Computed values

YZrAs (I4/mmm, tetragonal) was studied in DFT (LDA), where its mean atomic volume equals 20.8 Å³ per atom.
CuNiSb2 (P-3m1, trigonal) was studied in SevenNet-0 (machine-learned potential), where its mean atomic volume equals 18.7 Å³ per atom. Experimentally, CuNiSb2 (P-3m1) has a volume of 18.26 Å³/atom (diffraction).